First-principles data

suolunite (Ca₂Si₂O₅(OH)₂·H₂O); r2SCAN meta-GGA (remark: without LO-TO splitting); top optical phonon: 3261 cm⁻¹
zinc-blende ZnO; r2SCAN meta-GGA (remark: without LO-TO splitting); top optical phonon: 390 cm⁻¹ [measured: ZnO (P63mc): highest zone-centre phonon 551.7 cm⁻¹ (single crystal, 10 K, inelastic neutron scattering)]
GeInSe (R-3m, no. 166); r2SCAN+rVV10 (remark: without LO-TO splitting); top optical phonon: 279 cm⁻¹
zircon-type scandium vanadate (I4₁/amd, no. 141); r2SCAN meta-GGA (remark: without LO-TO splitting); top optical phonon: 939 cm⁻¹ [measured: highest zone-centre phonon 914.2 cm⁻¹ (powder, Raman)]
Ni₅Si (Cmmm, no. 65); r2SCAN meta-GGA (remark: without LO-TO splitting); top optical phonon: 333 cm⁻¹
Mg2SnO4 (P4122); r2SCAN meta-GGA (remark: without LO-TO splitting); top optical phonon: 668 cm⁻¹
GdPdP (P63/mmc); r2SCAN meta-GGA (remark: without LO-TO splitting); top optical phonon: 307 cm⁻¹
Ca₂O₄V (I-42d, no. 122); r2SCAN+U (remark: without LO-TO splitting); top optical phonon: 743 cm⁻¹
Au₃F₁₂Y (R-3c, no. 167); r2SCAN meta-GGA (remark: without LO-TO splitting); top optical phonon: 643 cm⁻¹
Ac₃CsF₁₀ (Fm-3m, no. 225); r2SCAN meta-GGA (remark: without LO-TO splitting); top optical phonon: 437 cm⁻¹
Ba₃O₉Te₂Zn (P-3m1, no. 164); r2SCAN meta-GGA (remark: has imaginary modes; without LO-TO splitting); top optical phonon: 660 cm⁻¹
CdK₆Te₄ (P6₃mc, no. 186); r2SCAN+rVV10 (remark: without LO-TO splitting); top optical phonon: 153 cm⁻¹
NASICON-type Hf₂O₁₂P₃Rb; r2SCAN meta-GGA (remark: without LO-TO splitting); top optical phonon: 1229 cm⁻¹
silicon ditelluride (P2₁/c, no. 14); r2SCAN+rVV10 (remark: without LO-TO splitting); top optical phonon: 398 cm⁻¹
AsFeO₆Sr₂ (Fm-3m, no. 225); r2SCAN+U (remark: without LO-TO splitting); top optical phonon: 771 cm⁻¹
O₆PdRhSr (P312, no. 149); r2SCAN meta-GGA (remark: without LO-TO splitting); top optical phonon: 656 cm⁻¹